First-principles data

crystal; space group; system; functional; remark; result; experimental value
Cr2Ti2C3(101) slab; C2/m; -; r²SCAN; -; work function Φ 4.16 eV; -
Ta3W13; Pm-3m; -; r²SCAN; -; heat of formation -0.07 eV per atom; -
InAl2N3; Cmc21; -; the Wannier-Mott model (on r2SCAN's masses and permittivity); by the Wannier-Mott model; computed binding energy of the exciton associated with the optical gap 0.10 eV; -
Sn2ZnMgAs2P2; C2; -; the study of doping limits (r2SCAN, against HSE06's band edges); -; "p-type doping limit above the VBM 0.39 eV; n-type doping limit (E_CBM − EF) -0.14 eV"; -
MnRh6In5; Cmmm; -; r2SCAN, from the Fermi surface; -; mean plasma energy ħω_p 3.18 eV; -
Al5CuTe8(001) slab; P-42m; -; r2SCAN+rVV10; -; "EA (semi-local DFT) 3.94 eV; IE (semilocal DFT) 5.02 eV"; -
Ba2Pd5Ge4; Cmce; (221) surface; r²SCAN; -; γ_surf 0.88 J m⁻²; -
mullite-type Ga4Bi2O9; -; -; r²SCAN; -; "density 7.11 g/cc; energy relative to competing phases -20 meV/atom; E_coh 4.57 eV per atom"; -
Mo2Sc5; I4/mmm; -; PBEsol; -; "density 4.74 g/cc; energy relative to competing phases 30 meV/atom; N(EF) 1.26 per eV per atom"; -
TiTbO3Br; C2/m; -; HSE06; -; "density 5.84 g/cc; energy relative to competing phases 2 meV/atom"; -
skutterudite CoAs3; -; -; r²SCAN; -; volume per atom 17.2 A^3/atom; volume 17.20 Å³/atom (diffraction)
Li2KPTe4; I-42m; -; DD-r2SCANH with spin-orbit coupling; -; computed energy band gap 1.11 eV; -
TaFeSr2O6; C2/m; -; r2SCAN+rVV10; -; magnetic moment 0.00 μ_B/atom; -
ErNa2KI6; C2; -; r2SCAN+rVV10; 4f moments left out; magnetic moment 0.00 μ_B/atom; -
Ni5B2; C2/c; P interstitial (P_i); PBEsol; with one B atom pushed out of its site; "P binding energy (one added atom) 0.34 eV; ΔV on adding one P atom 13.2 Å^3"; -
Mn6N(131) slab; C2/m; -; r²SCAN; on (131), next to Mn; r²SCAN co-adsorption energy of adjacent H2 fragments -1.08 eV; -